Experiment gives YS (Fm-3m) at ambient pressure a volume of 20.65 Å³/atom (diffraction).
Q: What does WC give for rock salt yttrium monosulfide (space group Fm$\bar{3}$m) (at a pressure of 1.5 GPa)?
A: The average volume per atom is 20.2 Å³/atom.

Task: estimate the r2SCAN result for InSbSe$_{3}$ (space group R3m) (at a pressure of 8 GPa).
Answer: average volume per atom 22.6 Å³/atom

Q: What does PET-OMAD-S+D3(BJ) (machine-learned potential) give for AlAs$_{2}$B$_{4}$N$_{3}$ (space group Cm) (at a pressure of 4 GPa)?
A: The average volume per atom is 11.5 Å³/atom.

Task: estimate the PBE result for ScGe2NbO6 (space group Amm2) (-2% biaxial strain in the (001) plane).
Answer: average volume per atom 13.8 Å³/atom

Q: What does r2SCAN give for ε-iron monosilicide (+1% biaxial strain parallel to (111))?
A: The average volume per atom is 10.8 Å³/atom.

Task: estimate the RPBE result for AlIn$_{2}$NSb$_{2}$ (space group P3m1) (at a pressure of 2 GPa).
Answer: average volume per atom 26.9 Å³/atom

Q: What does PBEsol give for PdPt$_{3}$Zn$_{4}$ (space group Pmm2) (+1.5% biaxial strain parallel to (001))?
A: The average volume per atom is 14.2 Å³/atom.

Q: What does GFN1-xTB (tight binding) give for Ga4As3Bi (space group Pmm2)?
A: The average volume per atom is 27.2 Å³/atom.